Calculated properties

With MACE-MPA-0+D3(BJ) (machine-learned potential), we obtain for Sc2InGaO6 (R3) a lowest optical phonon at the zone centre (negative if imaginary) of 156.5 cm⁻¹.
With r²SCAN, we obtain for iron bismuth bromide (FeBiBr) (Pmn21) a theoretical band gap of 0.00 eV.
Calculations on A15 trimolybdenum silicide (under biaxial strain of -1% in the (110) plane) with PBE yield an energy relative to the unstrained cell of 4.235 meV/atom and a mean in-plane stress, positive in tension of -4.563 GPa.
Calculations on the Ru-Co-Ni-Al compound RuCoNi3Al5 (Amm2) (under uniaxial strain of -1.5% in the [010] direction) with PBE yield a magnetic moment of 0.10 μB/atom.
With SevenNet-0 (machine-learned potential), we obtain for B2 TiPd (Pm-3m) a volume of 16.1 Å³/atom. As measured, TiPd (Pm-3m) has a volume of 16.08 Å³/atom (diffraction).
With PBE, we obtain for VW2N3 (R32) a resistivity times mean free path, ρλ (along c) of 6.111 10⁻¹⁶ Ω m².
Calculations on TaSe2 (R-3m) with PBE+D3(BJ) yield a resistivity times mean free path, ρλ (in the basal plane) of 10.61 10⁻¹⁶ Ω m² and a resistivity times mean free path, ρλ (along c) of 39.89 10⁻¹⁶ Ω m².
Calculations on Ge2Al2Te5 (P-3m1) (under biaxial strain of +2.4% in the (0001) plane) with rev-vdW-DF2 yield a strain normal to the (0001) plane of -2.033 %.
Calculations on a freestanding sheet of Mo2SeS3 with GFN1-xTB (tight binding) (remark: without LO-TO splitting) yield a highest zone-center phonon of 395 cm-1.
Calculations on Al3PAs2 (P3m1) (under biaxial strain of +1.2% in the (0001) plane) with r²SCAN yield a volume of 22.5 Å³/atom.
Calculations on hcp metallic silver (under biaxial strain of -1% in the (0001) plane) with LDA (remark: without LO-TO splitting) yield a highest zone-center phonon of 187 cm-1.
Calculations on Ta3CN2 (Amm2) with PBEsol yield a density of states within about 0.2 eV of the Fermi level of 0.223 states/eV per atom.
Calculations on niobium nickel tin silicide (Nb8Ni2SnSi) (P422) (under biaxial strain of +2.25% in the (110) plane) with PBEsol yield a volume of 16.9 Å³/atom.
With r²SCAN, we obtain for CaSnO2 (R3m) a volume of 16.8 Å³/atom.
With SevenNet-l3i5 (machine-learned potential), we obtain for SnSiO4 (P21) (remark: without LO-TO splitting) a highest zone-center phonon of 1055 cm-1.
Calculations on GeSn3Si2N8 (C2) (under biaxial strain of +1.5% in the (001) plane) with HSE06@PBE yield a theoretical band gap of 2.28 eV.
With MACE-MPA-0 (machine-learned potential), we obtain for NbNiAl2 (I4/mmm) (remark: doubtful: it relaxed to a cell whose proportions differ from the given one's by over 8%) a shear modulus (Hill average) of 37.67 GPa, a Young's modulus (Hill average) of 104.1 GPa, a Poisson's ratio (Hill average) of 0.382, a longitudinal speed of sound in a polycrystal of 5.697 km/s, a transverse speed of sound in a polycrystal of 2.493 km/s and an elastic Debye temperature of 347.1 K.
With HSE06@PBE, we obtain for aluminium arsenide a theoretical smallest direct gap of 2.535 eV. Measurements on AlAs (F-43m) find a smallest direct gap of 3.02 eV (300 K).
With PBE, we obtain for ZrSiC2 (P3m1) a volume of 13.5 Å³/atom.
Calculations on Hg3S2Se (I-4m2) with PBE+D3(BJ) yield a bulk modulus of 54 GPa.
With SevenNet-0 (machine-learned potential), we obtain for the Mo-Co compound MoCo9 (P-6m2) (under biaxial strain of +1.6% in the (0001) plane) a volume of 11.9 Å³/atom.
Calculations on lithium manganese vanadium fluoride (LiMnVF6) (P42nm) (under biaxial strain of -2.25% in the (110) plane) with PBEsol yield a volume of 11.1 Å³/atom. Experiment gives unstrained LiMnVF6 (P42nm) a volume of 11.72 Å³/atom (293 K, diffraction).
Calculations on β-trigermanium tetranitride with MACE-MPA-0 (machine-learned potential) (remark: without LO-TO splitting) yield a highest zone-center phonon of 810 cm-1. Experimentally, Ge3N4 (Fd-3m) has a highest zone-centre phonon of 854 cm⁻¹ (polycrystal, Raman).
Calculations on the Pt-Ni compound PtNi3 (Cmmm) with SCAN yield a theoretical band gap of 0.00 eV.
With r²SCAN, we obtain for lead zinc selenide (PbZnSe2) (I4/mcm) a formation energy of -0.60 eV/atom.
Calculations on spinel cadmium aluminum oxide (Fd-3m) with SevenNet-l3i5 (machine-learned potential) yield an energy relative to the Cmcm structure of -99.32 meV/atom.
With GFN1-xTB (tight binding), we obtain for hcp titanium (at 2 GPa) a volume of 18.0 Å³/atom. In experiments on Ti (P63/mmc) at ambient pressure, the volume is 17.66 Å³/atom (diffraction).
Calculations on BaSrNb2O6 (P4/mmm) (+3% biaxial strain in the (100) plane) with PBE yield a density of states within about 0.2 eV of the Fermi level of 0.281 states/eV per atom and a mean in-plane stress, positive in tension of 9.669 GPa.
Calculations on barium titanium tin oxide (Ba3Ti2SnO9) (Cmmm) (at 5 GPa) with PBEsol+U yield a volume of 12.9 Å³/atom.
Calculations on RuO2 (P42/mnm) with WC yield a density of states within about 0.2 eV of the Fermi level of 0.558 states/eV per atom.
With PBEsol, we obtain for barium strontium zinc oxide (BaSr2Zn3O6) (C2) an electron effective mass of 0.35 m_e.
Calculations on Ti2HfMoSi4 (Pmm2) with PBE yield a density of states within about 0.2 eV of the Fermi level of 0.631 states/eV per atom.